DFT results

Experiment gives Cs2PtBr6 (Fm-3m) an optical gap of 1.88 eV (powder).
Q: What does HSE06@PBE give for vacancy-ordered double perovskite Cs2PtBr6?
A: The computed minimum direct band gap is 2.405 eV.